Computed values

With optPBE-vdW, we obtain for LaCN$_{2}$F in P2$_{1}$/m, No. 11 a volume of 13.7 Å³/atom.

Calculations on CsMo$_{3}$Te$_{3}$ in P6$_{3}$/m, No. 176 with PBEsol yield a volume of 28.8 Å³/atom.

Calculations on ScZrTi$_{2}$P$_{2}$ in I4mm, No. 107 with MACE-MPA-0 (machine-learned potential) yield a volume of 16.5 Å³/atom.

Calculations on Y$_{3}$Pd$_{2}$ in P4/mbm, No. 127 with MEAM (force field) yield a volume of 23.3 Å³/atom.

With HSE06, we obtain for Ga$_{2}$SiS in I$\bar{4}$2d, No. 122 (remark: doubtful: two programs disagree under PBEsol) a volume of 21.7 Å³/atom.

Calculations on NbCuAl in I4mm, No. 107 with PET-OMat-S (machine-learned potential) yield a volume of 15.0 Å³/atom.

With r²SCAN, we obtain for Ta$_{4}$ReMo$_{2}$Ir in Pmmm, No. 47 a volume of 16.4 Å³/atom.

With PBEsol, we obtain for MnCo$_{2}$Pb in Fm$\bar{3}$m, No. 225 a volume of 13.5 Å³/atom.

With PBEsol, we obtain for CsKZnSn in Ama2, No. 40 a volume of 38.4 Å³/atom.

Calculations on Rb$_{2}$In$_{2}$PoTe in P$\bar{1}$, No. 2 with PBEsol yield a volume of 39.6 Å³/atom.

With PET-OMAD-S (machine-learned potential), we obtain for ordered PbS$_{0.25}$Se$_{0.75}$ in C2/m, No. 12 a volume of 27.7 Å³/atom.

With PBEsol, we obtain for GaAl$_{2}$B$_{2}$P$_{4}$N in Imm2, No. 44 a volume of 14.6 Å³/atom.

Calculations on Ti$_{3}$VN$_{4}$ in Cmmm, No. 65 with PBEsol yield a volume of 9.1 Å³/atom.

With MACE-MPA-0 (machine-learned potential), we obtain for Ag$_{6}$SbAsO$_{8}$ in P23, No. 195 a volume of 15.7 Å³/atom.

Calculations on HgZn$_{2}$S$_{3}$ in R3m, No. 160 with Stillinger-Weber (force field) yield a volume of 21.5 Å³/atom.

Calculations on pyrite-type palladium diselenide with HSE06 yield a volume of 19.9 Å³/atom. Experiment gives PdSe2 (Pbca) a volume of 21.20 Å³/atom (diffraction).

With r²SCAN, we obtain for Ag$_{7}$Cu$_{2}$ in R$\bar{3}$, No. 148 a volume of 16.1 Å³/atom.

Calculations on AgInZrTe$_{3}$ in P2$_{1}$/m, No. 11 with PET-OMat-S (machine-learned potential) yield a volume of 30.4 Å³/atom.

Calculations on La2IrAg in R-3m with SevenNet-0 (machine-learned potential) yield a volume of 29.4 Å³/atom.

With PBEsol, we obtain for NaAgIn$_{2}$Te$_{4}$ in I$\bar{4}$2m, No. 121 a volume of 35.1 Å³/atom.

With r²SCAN, we obtain for Pt$_{5}$PbP in P4/mmm, No. 123 a volume of 16.5 Å³/atom.

With HSE06, we obtain for RbAgI$_{2}$ in I$\bar{4}$m2, No. 119 a volume of 40.2 Å³/atom.

Calculations on SrCuBi in R3m, No. 160 with PET-OMat-S (machine-learned potential) yield a volume of 29.0 Å³/atom.

With PBEsol, we obtain for Al4Si2SeS in I-4 a volume of 22.4 Å³/atom.